At the HSE06@PBE level, Mg2CdZnO4 (space group No. 123) (-2% uniaxial strain along [110]) shows a calculated band gap of 1.67 eV.
At the PBE+D3(BJ) level, MoSTe (space group No. 160) (+3.6% biaxial strain in the (0001) plane) shows a lattice parameter a of 3.444 Å, a length of lattice vector c of 18.54 Å, a D_calc of 6.689 g/cm³, a mean nearest-neighbour (NN) spacing of 2.542 Å, a minimum first-shell coordination distance d_min of S of 2.448 Å and a longest S–neighbour distance in the first coordination sphere of 2.448 Å.
At the DFT-PBEsol level, M'-type LuTaO4 (+2% biaxial strain in the (001) plane) shows an elastic strain energy of 6.391 meV atom⁻¹ and an average in-plane normal stress (+ tensile, − compressive) of 4.319 GPa.
According to DFT (LDA), Cs2Zn2Sb2SeS5 (space group No. 8) (remark: doubtful) has a conduction-band effective mass of 0.25 mₑ.
At the DFT-PBEsol level, a freestanding sheet of FeTaSe4 (+3.6% uniaxial strain along a shortest lattice vector) shows a density of states within about 0.2 eV of the Fermi energy of 0.303 states/eV per atom.
At the PBE+U level, Tl4MnBiF9 (space group No. 26) shows a largest local magnetic moment (spin contribution) of 4.670 μ_B.
According to PBEsol0, Cd3ZnSSe3 (space group R3m) has a calculated band gap of 2.16 eV.
At the r2SCAN+D3(BJ) level, HgZnSe2 (space group P-3m1) shows a conduction-band effective mass of 0.13 mₑ.
According to PET-OMat-S (machine-learned potential), Sc2O3 (space group No. 167) (-2% uniaxial strain along [1-100]) has a lowest ω_opt(Γ) (< 0 if imaginary) of 190.6 cm^-1.
At the DFT-PBE level, a freestanding sheet of GeBiSbTe4 (remark: doubtful) shows a valence band maximum below the vacuum level of 5.22 eV.
At the DFT-r2SCAN level, ZrAl (space group No. 123) (remark: without LO-TO splitting) shows a top zone-centre optical mode of 285 cm^-1.
At the DFT-PBEsol level, RuAg (space group P4/mmm) shows a D_calc of 11.61 g/cm³, a mean nearest-neighbour (NN) spacing of 2.615 Å, a lattice parameter a of 2.615 Å, a length of lattice vector c of 4.368 Å and a mean distance between the silver site and the 12 closest atoms of 2.780 Å.
At the optB88-vdW level, CuSnO2 (space group No. 99) (remark: doubtful) shows a density of states within about 0.2 eV of the Fermi energy of 0.302 states/eV per atom.
At the GFN1-xTB (tight binding) level, SnSi11 (space group No. 21) (+1.5% biaxial strain in the (001) plane, other dimensions held) shows a density of states within about 0.4 eV of the Fermi energy of 0.516 states/eV per atom, an elastic strain energy of 6.533 meV atom⁻¹ and an average in-plane normal stress (+ tensile, − compressive) of 3.845 GPa.
At the DFT-PBE level, TiO2 (space group No. 137) shows a volume of 10.2 A^3/atom. Experimentally, TiO2 (P42/mnm) has a volume of 10.41 Å³/atom (diffraction).
According to revPBE+D3(BJ), AgF2H (space group No. 166) has an enthalpy of formation of -1.17 eV atom⁻¹.
According to DFT-PBE, Ag3Bi2SbS6 (space group No. 164) (remark: doubtful: the gap is so narrow that the bands may be inverted) has a conduction-band effective mass of 0.23 mₑ.
According to DFT-PBE, SnSiC2 (space group No. 122) has a Debye temperature derived from elastic moduli of 673.7 K.
According to DFT-PBEsol, half-Heusler YPdBi has a volume of 24.2 A^3/atom.
At the DFT (LDA) level, 2H-CuInO2 (space group P63/mmc) shows a mh* (harmonic average over directions) of 2.612 mₑ.
At the SevenNet-0 (machine-learned potential) level, PtAgCuAl (space group F-43m) shows an enthalpy of formation of -0.34 eV atom⁻¹.
At the DFT-PBEsol level, In3ScO6 (space group No. 148) (R-3 order with 12% unlike pairs) shows an E − E(R3 ordering) of -7.655 meV atom⁻¹.
At the DFT-PBE level, Sn7Ge (space group No. 215) (+1.5% biaxial strain in the (110) plane) shows a volume of 35.8 A^3/atom.
At the PBE+D3(BJ) level, hcp Zn (space group P63/mmc) (at 4 GPa) shows a volume of 13.6 A^3/atom. Measurements on Zn (P63/mmc) at ambient pressure find a volume of 15.21 Å³/atom (diffraction).